First-principles data

Crystal  Symmetry  System  Theory  Remark  Result  measured
orthorhombic HfNiP  Pnma  neutral vacant nickel site, 24 atoms per supercell  DFT-r2SCAN  -  density of states within about 0.4 eV of the Fermi level 0.446 states/eV per atom  -
ilmenite-type MgGeO3  R-3  -  r2SCAN0  -  calculated widest gap near the Fermi level 7.164 eV; calculated gap between filled and empty levels 7.164 eV  MgGeO3 (Pbca): optical gap 5.68 eV (polycrystal, 295 K, diffuse reflectance)
TiNiAl2  -  (001)-oriented film, ~12 Å thick, indexed on the ordered crystal's axes  DFT-PBEsol  -  density of states within about 0.2 eV of the Fermi level 0.798 states/eV per atom  -
PdRhNi2AsP  P4mm  -  DFT-HSE06  -  density of states within about 0.4 eV of the Fermi level 0.320 states/eV per atom; energy of mixing from Rh2Ni2AsP and Pd2Ni2AsP in the P4mm structure 7.183 meV/atom  -
tetragonal FeCoPt2(100) surface  I4/mmm  7.5 Å thick film  BEEF-vdW  doubtful: it includes the strain energy of another functional's geometry  surface energy 2.13 J/m²  -
trigonal Ba3CaRh2O9  P-3m1  aluminum-on-rhodium substitution, 1 out of 4  DFT-PBEsol  -  lattice constant a 5.741 Å; lattice constant c 7.108 Å; mean distance from the doped site to its 6 nearest neighbours 1.944 Å; change in volume per atom -0.544 %  -
AgCuIn4  Fmmm  neutral Cu vacancy, 24-atom cell  DFT-r2SCAN  -  density of states within about 0.4 eV of the Fermi level 0.378 states/eV per atom  -
Nb2AuC  R-3m  Cu substituting for Au, 1 in 7  r2SCAN+D3(BJ)-ATM  -  substitution energy 0.91 eV  -
MgSc3S  Pm-3m  Se substituting for S, 25% Se  DFT-HSE06  -  density of states within about 0.4 eV of the Fermi level 0.567 states/eV per atom  -
V4CuTe8  F-43m  (001) surface, 10.7 Å film  DFT-HSE06  doubtful: it includes the strain energy of another functional's geometry  surface energy 0.36 J/m²  -
Sc3NO3  P21/m  (010) surface, 6.3 Å film  HLE16  -  ionization potential 6.28 eV  -
monoclinic Y2PdGa2  C2/m  -  DFT-PBEsol  -  density of states within about 0.4 eV of the Fermi level 0.745 states/eV per atom  -